formula	symmetry	case	functional	remark	magnetic moment [μ_B/atom]	observed
Fe<sub>3</sub>Ni intermetallic	Fm-3m, #225	at 12 GPa	GGA-PBEsol	-	2.05	-
VSiCSn	P3m1	-	GGA-PBE	-	0.79	-
RuCo intermetallic	Cm, #8	-	GGA-PBEsol	-	0.18	-
Mg<sub>2</sub>Mn<sub>3</sub>AlSe<sub>8</sub> (magnesium manganese aluminum selenide)	R-3m, #166	+2% biaxial strain in the (11-20) plane, other dimensions held	GGA-PBEsol	-	0.85	-
Zr<sub>2</sub>Mo<sub>2</sub>InTe<sub>8</sub> (zirconium molybdenum indium telluride)	Imm2, #44	-	GGA-PBEsol	-	0.00	-
VNbO<sub>4</sub> (vanadium niobium oxide)	Cmmm, #65	+3.6% biaxial strain in the (001) plane	r²SCAN	-	0.30	-
Co<sub>4</sub>FePt<sub>3</sub> intermetallic	I4/mmm, #139	-	GGA-PBEsol	-	1.36	-
AgCrSe<sub>2</sub> (silver chromium selenide)	R3m, #160	spins alternating (10-11) planes	mBJ	-	0.00	AgCrSe2 (hexagonal delafossite-type, polar R3m): saturation moment per atom = 0.7 μB (single crystal, in a saturating field, pulsed-field magnetization)
Pb<sub>2</sub>FeTaO<sub>6</sub> (lead iron tantalum oxide)	Fm-3m, #225	+3% uniaxial strain along [111]	r2SCAN0	not the ground state	0.50	-
Cr<sub>2</sub>VO<sub>5</sub> (chromium vanadium oxide)	Cmcm, #63	-	PBE+U	-	0.88	-
Fe<sub>2</sub>Co<sub>2</sub>N (iron cobalt nitride)	P4/mmm, #123	+1.6% biaxial strain in the (001) plane, other dimensions held	GGA-PBE	-	1.62	-
Sc<sub>3</sub>SiVO<sub>9</sub>	P6<sub>3</sub>, #173	-	PBE+U	-	0.00	-